crystal, symmetry, system, functional, cell volume per atom [Å³/atom], experimental value
SnGeSi4, P-3m1, -, MS1, 22.7, -
RuNiCu₅Al, "Pmm2, No. 25", -, r²SCAN, 11.9, -
CrRh₄, "I4/m, No. 87", biaxially strained by -1% in the (001) plane, MACE-MPA-0 (machine-learned potential), 13.7, -
C28H22O2S4, P21/c, at 3 GPa, r²SCAN+D3(BJ), 9.1, "C28H22O2S4 (P21/c) at ambient pressure: volume = 10.96 Å³/atom (173 K, diffraction)"
ScVTa₂O₈, "P2, No. 3", biaxially strained by -1.5% in the (001) plane, r²SCAN, 11.2, -
Ag₅Mg₃, "C2/m, No. 12", -, PET-OMAD-S (machine-learned potential), 17.3, -
TiRuRhTl, F-43m, -, MS1, 15.7, -
Co₇Pd₂, "P6̄2m, No. 189", -, PBEsol, 11.6, -